## Y2Cl2I3Br [P1]
r²SCAN+D3(BJ) results
D_calc: 3.775 g/cm3
mean nearest-neighbor separation: 2.806 angstrom
lattice parameter a: 7.081 angstrom
unit-cell parameter b: 7.221 angstrom
cell length c: 7.254 angstrom
Y-site bond length averaged over the 6 nearest neighbours: 2.862 angstrom

## WBa3O6 [R-3]
GW (G0W0 from HSE06) results
calculated band-gap energy: 4.94 eV

## Cd6S5Se [P3m1]
PET-MAD-S 1.6 (machine-learned potential) results
remark: without LO-TO splitting
highest phonon wavenumber at q = 0 (without LO–TO splitting): 299 cm⁻¹

## Cu2AgAl3S6 [C2]
r²SCAN+D3(BJ)-ATM results
mean electronic dielectric constant ε_∞: 5.772
direction-averaged n(0): 2.403

## Ba2BO3Br [P-3m1]
HSE06 results
lattice parameter a: 5.517 angstrom
cell length c: 11.14 angstrom
D_calc: 4.673 g/cm3
mean nearest-neighbor separation: 2.041 angstrom
average bond length from Br to its 5 closest atoms: 3.408 angstrom
experiment: a = 5.516, c = 11.019 Å

## ordered SnS0.25Se0.75 [Pmmm]
HSE06 results
calculated band-gap energy: 0.00 eV
experiment: SnS0.25Se0.75 (alloy, Pnma): band gap = 0.99 eV (77 K)

## Ta2AlLuO8 [Cmmm], lattice fixed to that of ScAlTa2O8
PBEsol results
calculated band-gap energy: 2.36 eV

## CoCaAgH6 [F-43m]
LDA results
hole effective mass m_h* harmonically averaged over directions: 1.206 m_e
G_VRH: 41.31 GPa
isotropic Young's modulus in the Voigt–Reuss–Hill (VRH) scheme: 105.2 GPa
second-order elastic constant C11: 128.2 GPa
second-order elastic constant C12: 52.10 GPa

## ordered TiSi0.5Ge1.5 [P3m1]
r2SCAN results
formation energy: 0.30 eV/atom

## Cs2Sr2PBi [P4mm]
PBEsol results
bulk modulus B_0: 17 GPa

## Mo4CoNb [Cmm2], +2.4% (001) biaxial strain
HISS results
V/N: 15.1 A^3/atom

## B2 TlMg [Pm-3m]
r2SCAN results
V/N: 23.9 A^3/atom
experiment: volume = 23.88 Å³/atom (diffraction)

## NiCoB [Fmmm]
r2SCAN results
N(E) within ~0.4 eV of E_F: 0.766 states/eV per atom
spin polarization around the Fermi energy: -48.53 %
maximum spin magnetic moment on a single atom: 1.442 Bohr magnetons

## TaSnTiS6 [P3m1]
PET-OMat-S (machine-learned potential) results
remark: doubtful: it includes the strain energy of another functional's geometry
formation energy: -0.86 eV/atom

## ordered Mg0.5Zn1.5Pd [P6/mmm]
OFR2 results
N(E) within ~0.2 eV of E_F: 0.317 states/eV per atom

## TaTi2S5Se [P3m1], at 1.5 GPa
r²SCAN+D3(BJ) results
lattice parameter a: 3.390 angstrom
cell length c: 17.05 angstrom
D_calc: 5.048 g/cm3
mean nearest-neighbor separation: 2.438 angstrom
shortest Ti–neighbor distance in the first coordination shell: 2.405 angstrom
d_max from Ti to its first coordination shell: 2.416 angstrom